DFT results

TiVSi2 in Pmmm; PBE; frequency of the lowest Γ-point optical mode (negative values denote imaginary frequencies) 75.85 cm⁻¹
CaAl2Pb2 in P-3m1; PBEsol (remark: doubtful); Drude plasma energy ħω_p along the c axis 2.035 eV
ordered Mg0.5Zn0.5O in Pmn2_1, -2.4% strain applied along the [001] axis; PBE; frequency of the lowest Γ-point optical mode (negative values denote imaginary frequencies) 76.02 cm⁻¹
LiAlHf2O6 in Pmm2; GW (G0W0@PBE); calculated minimum vertical band gap 4.129 eV
FeC2N2S2 in P-1, under biaxial strain of -0.8% in the (001) plane; optB88-vdW; net magnetization 0.00 Bohr magnetons per atom
RuFeCTe in Pmn2_1; PBEsol; cell volume per atom 14.7 A^3/atom
TiCoAl4 in R-3m; PBEsol; density of electronic states g(E) within roughly 0.2 eV on either side of the Fermi level 0.802 states/eV per atom
ε-ZrH2; LDA; density of electronic states g(E) within roughly 0.2 eV on either side of the Fermi level 0.188 states/eV per atom; intraband plasma frequency ω_p (isotropic average) 3.776 eV; in-plane Drude plasma frequency 3.717 eV; Drude plasma energy ħω_p along the c axis 3.892 eV; direction-averaged ρλ 19.56 10⁻¹⁶ Ω m²; resistivity–mean free path product in the basal plane 20.20 10⁻¹⁶ Ω m²
GaB2N2P in P3m1; PW91; calculated minimum vertical band gap 1.373 eV
ScTaO4 in Cmc2_1; PBEsol; cell volume per atom 12.7 A^3/atom
Mg2ReB6 in P6/mmm; PBEsol (remark: doubtful); density of electronic states g(E) within roughly 0.2 eV on either side of the Fermi level 0.314 states/eV per atom
LaSO in Cmce; PBEsol; frequency of the lowest Γ-point optical mode (negative values denote imaginary frequencies) 59.46 cm⁻¹
orthorhombic LaTaO4, under biaxial strain of +1% in the (001) plane; PBE; cell volume per atom 14.0 A^3/atom; vs observed: unstrained LaTaO4 (Cmc21): volume 13.61 Å³/atom (diffraction)
Cu2ScAlO4 in P-3m1, with the lattice vectors of Cu2GaAlO4; HSE06; calculated bandgap energy 3.27 eV
ordered NaAgSe0.25S0.25Te0.5 in I4mm, under biaxial strain of +2.4% in the (001) plane; r2SCAN; ΔE vs. the undeformed cell 4.458 meV per atom; ⟨σ_∥⟩ (tension positive) 1.188 GPa
ZrNi2 in Fd-3m; r2SCAN; cell volume per atom 13.8 A^3/atom; vs observed: volume 13.78 Å³/atom (diffraction)